Computed values

Crystal; Space group; Case; Theory; Remark; Result; experiment
SrMgFeH6; #216; -; GGA-PBEsol; -; static dielectric constant 20; -
δ-WN; P-6m2; +1% uniaxial strain along [1-100], other dimensions held; PET-OMat-S (machine-learned potential); -; lowest optical phonon at the zone centre (negative if imaginary) 309.0 cm⁻¹; -
Mg2ZnO3; #139; ε_[100] = -1.6%, uniaxial; DFT-LDA; -; "energy relative to the unstrained cell 2.327 meV/atom; uniaxial stress, positive in tension -5.075 GPa"; -
ZrNbN2; #166; -; LAK; doubtful: it includes the strain energy of another functional's geometry; energy relative to the P3m1 order -20.40 meV/atom; -
CoNiO2; #10; biaxial ε∥ = +1.2%, (001) plane; DFT-LDA; -; "longest distance from Co to its first shell of neighbours 2.064 Å; strain normal to the (001) plane -1.041 %"; -
CaSrTi2O6; Pmm2; +2.25% uniaxial strain along [100]; r²SCANh; -; computed smallest direct gap 3.476 eV; -
R-phase BiFeO3; -; at 5 GPa; r²SCAN; -; magnetic moment 0.0 μB per atom; BiFeO3 (perovskite): saturation moment per atom 0.01 μB (in a saturating field, 5 K, weak ferromagnetism of canted antiferromagnet, epitaxial film, SQUID magnetometry)
Cr2O3; R-3c; -0.5% biaxial strain in the (0001) plane; rigid-ion Morse (force field); -; volume 10 Å³ per atom; unstrained Cr2O3 (R-3c): volume 9.66 Å³/atom (diffraction)
Cs2PdF6; #225; ε_[111] = -1%, uniaxial; r²SCAN; doubtful; hole mass (harmonic mean over directions) 5.608 m_e; -
TiTaRu2; #225; -; r²SCAN; -; bulk modulus 251 GPa; -
SnPbSSe; #160; -; GGA-PBE; -; volume 28 Å³ per atom; -
ordered TiSi0.5Ge0.5; #10; biaxial ε∥ = +1.5%, (001) plane; GGA-PBEsol; -; "lattice constant a 2.866 Å; lattice constant b 3.828 Å; lattice constant c 5.595 Å; density 5.399 g/cm³; mean distance to the nearest neighbour 2.620 Å; shortest distance from Si to its first shell of neighbours 2.601 Å"; -